Computed values

| crystal | space group | case | experiment | theory | remark | result |
|---|---|---|---|---|---|---|
| orthorhombic dimagnesium silicate | Pbam, #55 | P = 7.5 GPa | Mg2SiO4 (Pnma) at ambient pressure: volume = 10.37 Å³/atom (298 K, diffraction) | rigid-ion Morse (force field) | - | V/N 9.0 Å³/atom |
| Mg4CePtAg2 | R-3m | -1% uniaxial strain along [11-20] | - | DFT-PBEsol | doubtful | DOS within ~0.2 eV of E<sub>F</sub> 1.575 states/eV per atom |
| monoclinic Co<sub>2</sub>F<sub>7</sub>Na | C2/c, #15 | - | - | PBE+U | - | largest on-site spin moment 3.230 μ_B |
| triclinic silicon(IV) oxide | P1, #1 | +1% (001) biaxial strain | unstrained SiO2 (amorphous, fused silica): band gap = 8.7 eV | PBE+D4 | - | calculated energy band gap 5.62 eV |
| LiCoOsO4 | P4122 | - | - | PBE+U | - | V/N 11.0 Å³/atom |
| hexagonal AlCr<sub>4</sub>N<sub>3</sub> | P6<sub>3</sub>/mmc, #194 | - | - | PET-OMat-S (machine-learned potential) | - | modulus of rigidity (Hill average) 81.96 GPa; Young's modulus (Voigt–Reuss–Hill average) 216.2 GPa; stiffness matrix element C11 271.0 GPa; stiffness matrix element C12 133.4 GPa; stiffness matrix element C13 170.5 GPa; stiffness matrix element C33 321.6 GPa |
| tetragonal NbO<sub>8</sub>Si<sub>2</sub>Zr | I-4m2, #119 | under uniaxial strain of +2.4% in the [001] direction | - | PET-OMat-S (machine-learned potential) | - | E<sub>strained</sub> − E<sub>unstrained</sub> 6.781 meV/atom; tension-positive uniaxial stress 7.887 GPa |
| Sc2YN3 | I4/mmm | - | - | PET-MAD-S 1.6 (machine-learned potential) | - | K<sub>0</sub> 167 GPa |
| rhombohedral MoS<sub>8</sub>Sn<sub>3</sub> | R-3m, #166 | - | - | DFT-PBE | - | DOS within ~0.4 eV of E<sub>F</sub> 0.483 states/eV per atom |
| monoclinic B<sub>2</sub>GaInN<sub>4</sub> | P2/m, #10 | - | - | MACE-MPA-0 (machine-learned potential) | - | ΔE<sub>f</sub> -0.37 eV atom⁻¹ |
| orthorhombic Ag<sub>3</sub>Cu<sub>3</sub>Sn<sub>2</sub> | Pmm2, #25 | - | - | DFT-PBEsol | without LO-TO splitting | maximum zone-center phonon frequency (no LO-TO splitting) 187 cm⁻¹ |
| tetragonal barium tritelluride | P-42<sub>1</sub>m, #113 | under uniaxial strain of -1.2% in the [100] direction | - | DFT-r2SCAN | - | calculated energy band gap 0.87 eV |
| rhombohedral BiLiO<sub>6</sub>Pb<sub>2</sub> | R3, #146 | -1.5% (0001) biaxial strain | - | DFT-PBEsol | - | V/N 13.7 Å³/atom |
| Cs3Sb2I9 | P-3m1 | +2.4% biaxial strain in the (0001) plane | - | SevenNet-l3i5 (machine-learned potential) | - | E<sub>strained</sub> − E<sub>unstrained</sub> 1.584 meV/atom; mean biaxial stress (tension positive) 0.196 GPa |
| ScAl3N4 | Pm | - | - | MACE-MPA-0 (machine-learned potential) | - | V/N 11.6 Å³/atom |
| BaCaTi2O6 | P4/mmm | - | - | DFT-HSE06 | - | calculated lowest direct band-gap energy E<sub>dir</sub> 3.475 eV |